First-principles data

formula & symmetry & theory & result & measured \\
\hline
Na$_{5}$Zr$_{2}$F$_{13}$ & C2/m, no. 12 & r2SCAN & stiffness coefficient c$_{44}$ 17.0 GPa; stiffness coefficient c$_{55}$ 29.4 GPa; stiffness coefficient c$_{66}$ 16.2 GPa; stiffness coefficient c$_{15}$ 6.0 GPa; stiffness coefficient c$_{25}$ 1.4 GPa; stiffness coefficient c$_{35}$ 0.1 GPa & - \\
Nb$_{6}$VIn & Pm$\bar{3}$, no. 200 & r2SCAN & stiffness coefficient c$_{11}$ 278 GPa; stiffness coefficient c$_{12}$ 110 GPa; stiffness coefficient c$_{44}$ 57.4 GPa & - \\
SrCa$_{2}$Ir & Cmcm, no. 63 & r2SCAN & stiffness coefficient c$_{44}$ 16.5 GPa; stiffness coefficient c$_{55}$ 28.2 GPa; stiffness coefficient c$_{66}$ 23.2 GPa & - \\
Cu$_{2}$CoSiO$_{5}$ & C2/m, no. 12 & r2SCAN+U & stiffness coefficient c$_{44}$ 46.7 GPa; stiffness coefficient c$_{55}$ 55.3 GPa; stiffness coefficient c$_{66}$ 42.6 GPa; stiffness coefficient c$_{15}$ -42.4 GPa; stiffness coefficient c$_{25}$ -1.3 GPa; stiffness coefficient c$_{35}$ -45.0 GPa & - \\
Dy$_{2}$ReB$_{6}$ & Pbam, no. 55 & r2SCAN & stiffness coefficient c$_{44}$ 204 GPa; stiffness coefficient c$_{55}$ 209 GPa; stiffness coefficient c$_{66}$ 200 GPa & - \\
Sr$_{2}$In$_{3}$Ga & Cm, no. 8 & r2SCAN & stiffness coefficient c$_{46}$ 1.6 GPa & - \\
Nb$_{2}$Pd$_{8}$Pt & C2/m, no. 12 & r2SCAN & stiffness coefficient c$_{11}$ 313 GPa; stiffness coefficient c$_{12}$ 179 GPa; stiffness coefficient c$_{13}$ 127 GPa; stiffness coefficient c$_{22}$ 281 GPa; stiffness coefficient c$_{23}$ 165 GPa; stiffness coefficient c$_{33}$ 322 GPa & - \\
AuPS$_{2}$ & Pm, no. 6 & r2SCAN+rVV10 & stiffness coefficient c$_{11}$ 132 GPa; stiffness coefficient c$_{12}$ 4.2 GPa; stiffness coefficient c$_{13}$ 13.3 GPa; stiffness coefficient c$_{22}$ 144 GPa; stiffness coefficient c$_{23}$ 9.7 GPa; stiffness coefficient c$_{33}$ 27.0 GPa & - \\
Li$_{2}$TaO$_{3}$ & C2/m, no. 12 & r2SCAN & stiffness coefficient c$_{11}$ 278 GPa; stiffness coefficient c$_{12}$ 104 GPa; stiffness coefficient c$_{13}$ 23.5 GPa; stiffness coefficient c$_{22}$ 287 GPa; stiffness coefficient c$_{23}$ 40.0 GPa; stiffness coefficient c$_{33}$ 212 GPa & - \\
La$_{3}$YBi$_{2}$ & P$\bar{4}$m2, no. 115 & r2SCAN+rVV10 & stiffness coefficient c$_{11}$ 77.9 GPa; stiffness coefficient c$_{12}$ 43.6 GPa; stiffness coefficient c$_{13}$ 31.3 GPa; stiffness coefficient c$_{33}$ 98.8 GPa; stiffness coefficient c$_{44}$ 20.9 GPa; stiffness coefficient c$_{66}$ 39.3 GPa & - \\
fcc krypton & - & r2SCAN+rVV10 & stiffness coefficient c$_{11}$ 6.5 GPa; stiffness coefficient c$_{12}$ 3.4 GPa; stiffness coefficient c$_{44}$ 3.8 GPa & C11 = 5.14 GPa (fcc, 10 K), C12 = 2.84 GPa (fcc, 10 K), C44 = 2.68 GPa (10 K, inelastic neutron scattering) \\
Tb$_{3}$SbO$_{7}$ & Cmcm, no. 63 & r2SCAN & stiffness coefficient c$_{44}$ 108 GPa; stiffness coefficient c$_{55}$ 100 GPa; stiffness coefficient c$_{66}$ 88.7 GPa & - \\
Ba2AgSn2 & C2/m & r2SCAN & stiffness coefficient c$_{11}$ 43.8 GPa; stiffness coefficient c$_{12}$ 26.5 GPa; stiffness coefficient c$_{13}$ 10.5 GPa; stiffness coefficient c$_{22}$ 57.4 GPa; stiffness coefficient c$_{23}$ 27.7 GPa; stiffness coefficient c$_{33}$ 59.2 GPa & - \\
ZnBeSi$_{2}$N$_{4}$ & I$\bar{4}$, no. 82 & r2SCAN & stiffness coefficient c$_{16}$ -1.2 GPa & - \\
SrYCr2O8 & F222 & r2SCAN+U & stiffness coefficient c$_{44}$ 77.0 GPa; stiffness coefficient c$_{55}$ 38.4 GPa; stiffness coefficient c$_{66}$ 39.4 GPa & - \\
Nb2Sb2S7 & Imm2 & r2SCAN+rVV10 & stiffness coefficient c$_{11}$ 115 GPa; stiffness coefficient c$_{12}$ 24.6 GPa; stiffness coefficient c$_{13}$ 15.9 GPa; stiffness coefficient c$_{22}$ 97.0 GPa; stiffness coefficient c$_{23}$ 9.0 GPa; stiffness coefficient c$_{33}$ 14.3 GPa & - \\
Ag$_{2}$Cu(NO$_{3}$)$_{4}$ & P$\bar{1}$, no. 2 & r2SCAN & stiffness coefficient c$_{44}$ 10.4 GPa; stiffness coefficient c$_{55}$ 11.4 GPa; stiffness coefficient c$_{66}$ 6.8 GPa; stiffness coefficient c$_{14}$ 1.7 GPa; stiffness coefficient c$_{15}$ -1.9 GPa; stiffness coefficient c$_{16}$ 2.8 GPa & - \\
Fe$_{3}$Cu & Cmmm, no. 65 & r2SCAN & stiffness coefficient c$_{44}$ 25.8 GPa; stiffness coefficient c$_{55}$ 112 GPa; stiffness coefficient c$_{66}$ 119 GPa & - \\
NiIrB & Fdd2, no. 43 & r2SCAN & stiffness coefficient c$_{11}$ 387 GPa; stiffness coefficient c$_{12}$ 142 GPa; stiffness coefficient c$_{13}$ 226 GPa; stiffness coefficient c$_{22}$ 316 GPa; stiffness coefficient c$_{23}$ 161 GPa; stiffness coefficient c$_{33}$ 387 GPa & - \\
LaMgFeSnO$_{6}$ & Pc, no. 7 & r2SCAN+U & stiffness coefficient c$_{11}$ 290 GPa; stiffness coefficient c$_{12}$ 128 GPa; stiffness coefficient c$_{13}$ 116 GPa; stiffness coefficient c$_{22}$ 302 GPa; stiffness coefficient c$_{23}$ 113 GPa; stiffness coefficient c$_{33}$ 256 GPa & - \\
CuAuF5 & P-1 & r2SCAN & stiffness coefficient c$_{45}$ 6.6 GPa; stiffness coefficient c$_{46}$ -0.4 GPa; stiffness coefficient c$_{56}$ 3.8 GPa & - \\
CsPuP$_{2}$S$_{7}$ & P2$_{1}$/c, no. 14 & r2SCAN+rVV10 & stiffness coefficient c$_{11}$ 30.5 GPa; stiffness coefficient c$_{12}$ 16.9 GPa; stiffness coefficient c$_{13}$ 12.5 GPa; stiffness coefficient c$_{22}$ 40.3 GPa; stiffness coefficient c$_{23}$ 16.0 GPa; stiffness coefficient c$_{33}$ 58.9 GPa & - \\
C$_{2}$H$_{3}$CdCl$_{2}$N$_{3}$S & P2$_{1}$/c, no. 14 & r2SCAN+rVV10 & stiffness coefficient c$_{44}$ 15.6 GPa; stiffness coefficient c$_{55}$ 7.2 GPa; stiffness coefficient c$_{66}$ 10.7 GPa; stiffness coefficient c$_{15}$ -1.2 GPa; stiffness coefficient c$_{25}$ 0.0 GPa; stiffness coefficient c$_{35}$ 3.6 GPa & - \\
B2 CaPd & - & r2SCAN & stiffness coefficient c$_{11}$ 84.1 GPa; stiffness coefficient c$_{12}$ 49.8 GPa; stiffness coefficient c$_{44}$ 27.4 GPa & - \\
KNb$_{4}$O$_{5}$F & P4/mmm, no. 123 & r2SCAN & stiffness coefficient c$_{11}$ 457 GPa; stiffness coefficient c$_{12}$ 80.6 GPa; stiffness coefficient c$_{13}$ 63.2 GPa; stiffness coefficient c$_{33}$ 216 GPa; stiffness coefficient c$_{44}$ 57.8 GPa; stiffness coefficient c$_{66}$ 113 GPa & - \\
Na$_{2}$MgSi$_{5}$O$_{12}$ clinopyroxene & - & r2SCAN & stiffness coefficient c$_{44}$ 93.1 GPa; stiffness coefficient c$_{55}$ 74.6 GPa; stiffness coefficient c$_{66}$ 69.5 GPa; stiffness coefficient c$_{15}$ -33.3 GPa; stiffness coefficient c$_{25}$ -7.5 GPa; stiffness coefficient c$_{35}$ -2.8 GPa & - \\
CoV2O6 & C2/c & r2SCAN+U & stiffness coefficient c$_{11}$ 112 GPa; stiffness coefficient c$_{12}$ 51.4 GPa; stiffness coefficient c$_{13}$ 49.0 GPa; stiffness coefficient c$_{22}$ 91.1 GPa; stiffness coefficient c$_{23}$ 41.7 GPa; stiffness coefficient c$_{33}$ 119 GPa & - \\
BiMg2SbO6 & R3 & r2SCAN & stiffness coefficient c$_{11}$ 251 GPa; stiffness coefficient c$_{12}$ 107 GPa; stiffness coefficient c$_{13}$ 81.0 GPa; stiffness coefficient c$_{33}$ 192 GPa; stiffness coefficient c$_{44}$ 68.7 GPa; stiffness coefficient c$_{14}$ 5.5 GPa & - \\
monoclinic C20H15AuN2Sn & C2/c & r2SCAN+rVV10 & stiffness coefficient c$_{46}$ 0.8 GPa & - \\
C8HCsN4O2 & P-1 & r2SCAN+rVV10 & stiffness coefficient c$_{44}$ 6.5 GPa; stiffness coefficient c$_{55}$ 8.1 GPa; stiffness coefficient c$_{66}$ 12.1 GPa; stiffness coefficient c$_{14}$ 0.5 GPa; stiffness coefficient c$_{15}$ 4.0 GPa; stiffness coefficient c$_{16}$ -9.7 GPa & - \\
YGe2 & Cmmm & r2SCAN & stiffness coefficient c$_{44}$ 48.6 GPa; stiffness coefficient c$_{55}$ 63.8 GPa; stiffness coefficient c$_{66}$ 56.9 GPa & - \\
V$_{2}$O$_{3}$F$_{3}$ & P1, no. 1 & r2SCAN+U & stiffness coefficient c$_{24}$ 19.3 GPa; stiffness coefficient c$_{25}$ -3.1 GPa; stiffness coefficient c$_{26}$ 2.2 GPa; stiffness coefficient c$_{34}$ -5.8 GPa; stiffness coefficient c$_{35}$ -4.3 GPa; stiffness coefficient c$_{36}$ -3.7 GPa & - \\